{"compound": "monoclinic Cu2GeS3", "space_group": "Cc", "method": "vdW-DF-cx", "elastic tensor component C33 [GPa]": 136, "elastic tensor component C44 [GPa]": 27.3, "elastic tensor component C66 [GPa]": 38.2}
{"compound": "α-trimagnesium dibismuthide", "space_group": "P3̄m1", "method": "revPBE", "elastic tensor component C33 [GPa]": 63.0, "elastic tensor component C44 [GPa]": 11.5, "elastic tensor component C66 [GPa]": 13.6}
{"compound": "Ru₃Ba₄O₁₀", "space_group": "Cmce", "method": "PBEsol", "elastic tensor component C33 [GPa]": 163, "elastic tensor component C44 [GPa]": 48.6, "elastic tensor component C66 [GPa]": 42.5}
{"compound": "AlTa₄C₃ MAX phase", "method": "rVV10", "elastic tensor component C33 [GPa]": 365, "elastic tensor component C44 [GPa]": 171, "elastic tensor component C66 [GPa]": 138}
{"compound": "chalcopyrite copper aluminium disulphide", "space_group": "I4̄2d", "method": "BLYP", "elastic tensor component C33 [GPa]": 102, "elastic tensor component C44 [GPa]": 49.0, "elastic tensor component C66 [GPa]": 47.5}
{"compound": "chalcopyrite CdSnAs2", "space_group": "I-42d", "method": "r2SCAN+rVV10", "elastic tensor component C33 [GPa]": 77.3, "elastic tensor component C44 [GPa]": 35.2, "elastic tensor component C66 [GPa]": 34.0}
{"compound": "bcc wolfram", "experiment": "C44 151 GPa (bcc, single crystal, 298 K)", "method": "BLYP", "elastic tensor component C33 [GPa]": 469, "elastic tensor component C44 [GPa]": 119, "elastic tensor component C66 [GPa]": 119}
{"compound": "AlB2-type zirconium boride", "space_group": "P6/mmm", "experiment": "C33 436 GPa (single crystal, 300 K, rectangular parallelepiped resonance), C44 248 GPa (hexagonal), C66 255.4 GPa (single crystal, 300 K, rectangular parallelepiped resonance)", "method": "rev-vdW-DF2", "elastic tensor component C33 [GPa]": 436, "elastic tensor component C44 [GPa]": 255, "elastic tensor component C66 [GPa]": 252}